When VPt [P4/mmm] (+2% strain along [001], no Poisson relaxation) is calculated with TPSS, the density of electronic states g(E) within roughly 0.2 eV on either side of the Fermi level is 0.703 states/eV per atom and the Fermi velocity averaged over the Fermi surface is 4.617 10⁵ m/s.
We ran GW (G₀W₀@r²SCAN) on α-V2O5 [Pmmn] (+4.5% uniaxial strain along [010], other dimensions held) and found that its calculated E<sub>gap</sub> is 3.5 eV. Measurements on unstrained V2O5 (orthorhombic Pmmn) find an optical gap of 2.11 eV (powder, 300 K, UV-vis diffuse reflectance).
When Sn₂Mn₂Y [I4/mmm] is calculated with HSE06 (remark: not the ground state), the V/N is 23 Å³/atom.
When FeIn [Pm-3m] is calculated with HSE06, the magnetic moment is 1.4 μ_B/atom.
When TiAgSn [F-43m] is calculated with OFR2 (remark: not the ground state), the density of electronic states g(E) within roughly 0.2 eV on either side of the Fermi level is 1.353 states/eV per atom, the Fermi velocity averaged over the Fermi surface is 1.335 10⁵ m/s, the spin polarization ratio near the Fermi energy is 78.14 % and the largest on-site spin moment is 0.712 μ_B.
We ran PET-MAD-S 1.6 (machine-learned potential) on Sn<sub>3</sub>Ge<sub>8</sub>Si [P3m1] and found that its bulk modulus K is 56 GPa.
We ran MACE-MPA-0 (machine-learned potential) on Sr<sub>2</sub>Pd<sub>3</sub>Ge [R-3m] and found that its bulk modulus K is 70 GPa.
We ran MS0 on HfTi3Se8 [P1] and found that its m<sub>h</sub>* (harmonic average over directions) is 0.361 m_0 and its ΔH<sub>mix</sub> relative to HfSe<sub>2</sub> (P21/c) and TiSe<sub>2</sub> (P21/c) is 7.535 meV/atom.
When ZrTiPtSe<sub>6</sub> [P3m1] is calculated with rVV10, the elastic tensor component C<sub>33</sub> is 42.78 GPa, the elastic tensor component C<sub>44</sub> is 14.41 GPa and the isotropic Poisson ratio (VRH) is 0.254.
When TaRuRhCu [Pmmm] is calculated with r²SCAN+rVV10, the formation energy per atom is -0.3 eV per atom.
When KSnFI<sub>2</sub> [P2<sub>1</sub>/m] (biaxial ε<sub>∥</sub> = +3%, (001) plane) is calculated with rVV10, the V/N is 33 Å³/atom.
When ordered In<sub>0.5</sub>Ga<sub>0.5</sub>P<sub>0.25</sub>Sb<sub>0.25</sub>As<sub>0.5</sub> [Pm] is calculated with PET-OMat-S (machine-learned potential), the V/N is 27 Å³/atom.
When Y<sub>2</sub>Cu<sub>2</sub>Sn [Cmmm] is calculated with PBEsol, the polycrystalline longitudinal sound velocity is 4.381 km s⁻¹, the polycrystalline shear wave velocity is 2.335 km s⁻¹ and the θ<sub>D</sub> from the mean sound velocity is 283.7 K.
When MnP-type palladium monosilicide is calculated with LDA, the calculated E<sub>gap</sub> is 0.0 eV. When it is measured, the band gap is 0 eV (B31, a metal, no gap).
We ran HSE06 on MgSc2CAs [P4/mmm] and found that its density of electronic states g(E) within roughly 0.2 eV on either side of the Fermi level is 0.318 states/eV per atom, its isotropic shear modulus μ (Hill approximation) is 80.41 GPa, its E<sub>Hill</sub> is 191.8 GPa, its elastic tensor component C<sub>11</sub> is 234.5 GPa, its elastic tensor component C<sub>12</sub> is 46.63 GPa and its elastic tensor component C<sub>13</sub> is 41.09 GPa.
When NbNi [Cmcm] is calculated with PBEsol, the isotropic Poisson ratio (VRH) is 0.417, the polycrystalline longitudinal sound velocity is 5.320 km s⁻¹, the polycrystalline shear wave velocity is 2.009 km s⁻¹ and the θ<sub>D</sub> from the mean sound velocity is 281.6 K.